DFT results

| formula | space group | case | method | calculated energy gap [eV] | experiment |
|---|---|---|---|---|---|
| YAg<sub>3</sub>Pd<sub>8</sub>Bi<sub>4</sub> | I4/mmm, No. 139 | - | r²SCAN | 0.00 | - |
| LaYS3 | P21/m | (010) surface, 11.9 Å film | HSE06 | 2.35 | - |
| (1 0 0)-oriented HfNb<sub>2</sub>VC<sub>4</sub> surface | I4/mmm, No. 139 | 8.9 Å film | r²SCAN+SOC | 0.00 | - |
| Ti<sub>3</sub>Nb<sub>3</sub>GeSi<sub>2</sub> | P-62m, No. 189 | - | rev-vdW-DF2 | 0.00 | - |
| Hf2TiCrN4 | I-4m2 | - | HSE06 | 0.00 | - |
| Fr<sub>4</sub>NaLi<sub>3</sub>Te<sub>4</sub> | I-42m, No. 121 | - | r²SCANh | 2.83 | - |
| Zr<sub>2</sub>RuGe<sub>2</sub> | P4/mbm, No. 127 | - | v2-sregTM | 0.00 | - |
| HfNbAg | - | (100) surface slab, about 8 Å thick | PBEsol | 0.00 | - |
| Ta<sub>2</sub>Nb<sub>2</sub>C<sub>5</sub> | Cm, No. 8 | - | PBEsol+SOC | 0.00 | - |
| Ta3Mn | P4/mmm | - | r²SCAN | 0.00 | - |
| (11-20)-oriented Co<sub>4</sub>ZnGa<sub>3</sub> surface | R-3m, No. 166 | 4.0 Å film | PBEsol | 0.00 | - |
| (1 0 0)-oriented Ga<sub>2</sub>AlP<sub>3</sub> surface | C2, No. 5 | 17.3 Å film | LDA | 1.06 | - |
| (10-10)-oriented Ti<sub>3</sub>Ir<sub>2</sub>In<sub>3</sub> surface | P-62m, No. 189 | 12.6 Å film | r²SCAN | 0.00 | - |
| Zn<sub>3</sub>BN<sub>3</sub> | P4/mmm, No. 123 | - | LDA | 0.00 | - |
| (11-20)-oriented GaAlPAs surface | P3m1, No. 156 | 5.9 Å film | evGW0@r²SCAN | 2.38 | - |
| VTaNbC3 | I4mm | (110) surface, 4.4 Å film | r²SCAN | 0.00 | - |
| (0 1 0)-oriented BaMg<sub>2</sub>S<sub>3</sub> surface | Immm, No. 71 | 7.7 Å film | HSEsol | 2.45 | - |
| Ta2WC3 | I4/mmm | (001) surface, 19.8 Å film | r²SCAN | 0.00 | - |
| (1 1 0)-oriented MgSc<sub>3</sub>Ru<sub>2</sub> surface | P4/mmm, No. 123 | 4.5 Å film | PBEsol | 0.00 | - |
| (1 0 0)-oriented Rh<sub>4</sub>Pt<sub>5</sub> surface | I4/mmm, No. 139 | 8.2 Å film | HSE06 | 0.00 | - |
| LiGaSTe | Cc, No. 9 | - | HSE06 | 3.03 | - |
| YCo<sub>2</sub>BGe | - | (100) surface slab, about 7 Å thick (on the ordered crystal's own axes), with Cu for the outermost Co | HSE12 | 0.00 | - |
| (1 0 1)-oriented MoSi2-type Au<sub>2</sub>Al surface | I4/mmm, No. 139 | 12.4 Å film | HISS | 0.00 | bulk Au2Al (phase not stated): band gap = 0 eV (metallic, no gap) |
| SnSSe | Pccm, No. 49 | - | mBJ | 2.27 | SnSSe (alloy, P-3m1): band gap = 1.59 eV (nanostructure, diffuse reflectance) |
| MoWIn<sub>2</sub>O<sub>8</sub> | P-1, No. 2 | - | PBEsol | 0.00 | - |
| YZrZn<sub>2</sub> | - | (110) surface slab, about 7 Å thick (on the ordered crystal's own axes) | PBEsol | 0.00 | - |
| Hf2Ni3 | Cmce | - | HSE06 | 0.00 | - |
| Hf<sub>2</sub>ZrSnS<sub>8</sub> | C2/m, No. 12 | - | HSE06 | 0.73 | - |
| CrMnSe<sub>4</sub> | P2/m, No. 10 | - | HISS | 0.00 | - |
| K<sub>3</sub>RbCl<sub>8</sub>F<sub>4</sub> | I4/mmm, No. 139 | - | LDA | 2.21 | - |
| (1 0 0)-oriented MgNd<sub>2</sub>Ni<sub>2</sub> surface | P4/mbm, No. 127 | 3.7 Å film | r²SCAN | 0.00 | - |
| TiCoSi | P-62m, No. 189 | - | SG4 | 0.00 | - |